Calculated properties

r²SCAN predicts that FePd3 [I4/mmm, no. 139] has a density of states within about 0.2 eV of the Fermi level of 0.517 states/eV per atom, a mean Fermi velocity of 3.891 10⁵ m/s, a spin polarisation near the Fermi level of -41.69 % and a largest spin moment on one atom of 3.538 μB. As measured, FePd3 (ordered AuCu3 type, Pm-3m) has an ordered moment of 2.73 μB (for Fe).